Simulation summary

When triclinic Li₈Nb₂O₉ (P-1) is calculated with DFT-r2SCAN, the ΔE_f is -2.54 eV per atom. We ran DFT-r2SCAN on monoclinic Gd(OH)S (P2₁/m) and found that its ΔE_f is -2.23 eV per atom. We ran DFT-r2SCAN on trigonal magnesium antimonate (MgSb₂O₆) (P-31m) and found that its ΔE_f is -1.88 eV per atom. Experimentally, MgSb2O6 (bystromite (tetragonal), P42/mnm) has a formation enthalpy of -1743 kJ/mol (powder, 298.15 K, high-temperature oxide melt solution calorimetry). When NaCl-type scandium antimonide (NM calculation) is calculated with r2SCAN+rVV10, the ΔE_f is -1.13 eV per atom. As measured, ScSb (Fm-3m) has a formation enthalpy of -224 kJ/mol (298 K, direct synthesis calorimetry). We ran r2SCANh on Sn7RuO16 (R-3) and found that its ΔE_f is -1.66 eV per atom. We ran DFT-r2SCAN on tetragonal HfNbN (P4/nmm) and found that its ΔE_f is -1.23 eV per atom. When cubic La2O3 (Ia-3) is calculated with r2SCAN+rVV10, the ΔE_f is -3.72 eV per atom. Experiment gives La2O3 (hexagonal, P-3m1) a formation enthalpy of -428.7 kcal/mol (298.15 K). When Zn3MoN4 (Pmn21) is calculated with DFT-r2SCAN, the ΔE_f is -0.36 eV per atom. When cubic SrMgCu₄ (F-43m) is calculated with DFT-r2SCAN, the ΔE_f is -0.01 eV per atom. We ran DFT-HSE06 on B-niobium(V) oxide (C2/c) and found that its ΔE_f is -2.73 eV per atom. Experimentally, Nb2O5 (high-temperature form, P2/m) has a formation enthalpy of -454 kcal/mol (298 K). We ran DFT-r2SCAN on cubic Co₂VGa (Fm-3m) and found that its ΔE_f is -0.32 eV per atom. Experimentally, it has a formation enthalpy of -113 kJ/mol (at 298 K, by direct synthesis calorimetry). We ran optB86b-vdW on rhombohedral ScIn₂Se₄ (R-3m) and found that its ΔE_f is -0.86 eV per atom.